InScYN3 in P-3m1, +1% biaxial strain in the (0001) plane
functional: GGA-PBE
volume per atom: 13 A^3/atom

niobium diphosphide (NbP2) in I4/mmm, on the lattice of NbAs2
functional: GGA-PBE
DOS near E_F (about ±0.2 eV): 0.499 states/eV per atom
⟨v_F⟩: 7.616 10⁵ m/s

1T-HfSe2 in P-3m1, -4.5% biaxial strain in the (0001) plane, other dimensions held
functional: rev-vdW-DF2
remark: without LO-TO splitting
highest optical phonon frequency at Γ: 236 1/cm

MgSc2GeO6 in P4/mmm
functional: GGA-PBEsol
theoretical smallest direct gap: 1.863 eV

ScB2N3 in Fmm2
functional: rev-vdW-DF2
volume per atom: 10 A^3/atom

PbSi7C8 in P3m1, -1% uniaxial strain along [0001]
functional: GGA-PBE
mean strain normal to the load axis: 0.117 %

TlAsF6 in R-3, on the lattice of KAsF6
functional: GGA-PBEsol
directionally averaged hole effective mass (harmonic mean): 2.965 m_0

ScGe2SbSe5 in P3m1
functional: LDA
remark: doubtful: it includes the strain energy of another functional's geometry
formation enthalpy: -0.6 eV/atom

Ga4NPSb2 in R3m
functional: PET-OMat-S (machine-learned potential)
isotropic shear modulus μ (Hill approximation): 11.42 GPa
Young's modulus (Voigt–Reuss–Hill average): 32.08 GPa
second-order elastic constant C11: 61.72 GPa
second-order elastic constant C12: 57.10 GPa
second-order elastic constant C13: 39.23 GPa
second-order elastic constant C33: 119.6 GPa

La2AsN2 in I4/mmm, at 2 GPa
functional: r2SCAN+rVV10
remark: doubtful
DOS near E_F (about ±0.2 eV): 0.828 states/eV per atom

WHfO5 in I4mm
functional: GGA-PBE
a-axis length: 5.322 Å
cell parameter along the c axis: 9.676 Å
density: 5.359 g/cm^3
⟨d_NN⟩: 1.879 Å

Al2AsP in R3m, +0.5% biaxial strain in the (11-20) plane
functional: GGA-PBE
E_strain: 0.545 meV atom⁻¹
average in-plane normal stress (+ tensile, − compressive): 0.784 GPa

ZnNi4Mn2Ge in C2/m, -2.4% uniaxial strain along [001]
functional: GGA-PBEsol
a-axis length: 7.704 Å
b: 3.735 Å
cell parameter along the c axis: 7.232 Å
density: 8.723 g/cm^3
⟨d_NN⟩: 2.469 Å
min. Mn–1NN distance: 2.468 Å

Ni2S3O9 in P63/m
functional: PBE+U
formation enthalpy: -1.5 eV/atom

Al2Ga3InN6 in Cm, +1% biaxial strain in the (001) plane
functional: r²SCAN
volume per atom: 12 A^3/atom

sphalerite-type cadmium telluride, +1% uniaxial strain along [001], other dimensions held
functional: GGA-PBE
E_strain: 0.543 meV atom⁻¹
σ (uniaxial, tension positive): 0.458 GPa

BiAu2S3 in P21/c
functional: PET-OMat-S (machine-learned potential)
remark: without LO-TO splitting
highest optical phonon frequency at Γ: 355 1/cm

lithium bismuthate (LiBiO3) in R-3c, -3% biaxial strain in the (0001) plane
functional: HSE06@PBE
theoretical bandgap energy: 1.9 eV
experiment: unstrained LiBiO3 (Pccn): optical gap 1.7 eV (diffuse reflectance)

CrNbGe in P3m1
functional: LDA
formation enthalpy: 0.2 eV/atom

PtSr4O6 in R-3c, +1% uniaxial strain along [1-100]
functional: GGA-PBEsol
theoretical smallest direct gap: 2.193 eV

GeSi4C5 in P3m1, on the lattice of SnSi4C5
functional: GGA-PBEsol
⟨d_NN⟩: 1.940 Å
mean bond length between the Ge site and its 4 nearest neighbours: 1.988 Å

rock-salt hafnium nitride in Fm-3m, at 3 GPa
functional: GGA-PBE
DOS near E_F (about ±0.2 eV): 0.309 states/eV per atom
⟨v_F⟩: 10.77 10⁵ m/s
direction-averaged Drude plasma frequency: 9.181 eV
(ρλ)_avg over directions: 6.592 10⁻¹⁶ Ω m²
experiment: HfN (Fm-3m): plasma energy 8.01 eV (film, 295 K, Drude-Lorentz fit to published optical spectra)

manganese diboride (MnB2) in P6/mmm, -1.5% biaxial strain in the (0001) plane
functional: GGA-PBEsol
magnetic moment: 0.0 μB/atom
experiment: unstrained MnB2 (AlB2 type, P6/mmm): saturation moment per atom 0.0833 μB (bulk magnetic measurements)

SiS2-type beryllium bromide, -2.4% uniaxial strain along [001]
functional: LDA
E_strain: 2.499 meV atom⁻¹
σ (uniaxial, tension positive): -1.242 GPa

Mo4S6SeTe in Pm, at 2 GPa
functional: GFN1-xTB (tight binding)
remark: doubtful: it relaxed to a cell whose proportions differ from the given one's by over 8%
m_e*: 0.89 m_0

Zr3HfO8 in Amm2
functional: GGA-PBEsol
theoretical bandgap energy: 4.1 eV

ScCo4Al8 in I4/mmm, +0.8% biaxial strain in the (110) plane
functional: PET-OMat-S (machine-learned potential)
E_strain: 1.354 meV atom⁻¹
average in-plane normal stress (+ tensile, − compressive): 1.928 GPa

titanium arsenide (TiAs) in Fm-3m
functional: GGA-PBEsol
density: 6.056 g/cm^3
⟨d_NN⟩: 2.563 Å
a-axis length: 5.126 Å
mean bond length between the Ti site and its 6 nearest neighbours: 2.563 Å

gallium arsenide (GaAs) in Fm-3m, on the lattice of InAs
functional: PBEsol+D3
DOS near E_F (about ±0.2 eV): 0.656 states/eV per atom
⟨v_F⟩: 8.733 10⁵ m/s

gallium niobate (GaNbO4) in C2/m, +1.5% biaxial strain in the (010) plane
functional: HSE06@PBE
theoretical smallest direct gap: 5.843 eV

copper(II) iodide (CuI2) in P4/mmm
functional: PBE+D3(BJ)
volume per atom: 37 A^3/atom

SnGeSeS3 in P1, -1% uniaxial strain along [001]
functional: GGA-PBE
remark: doubtful
directionally averaged hole effective mass (harmonic mean): 0.825 m_0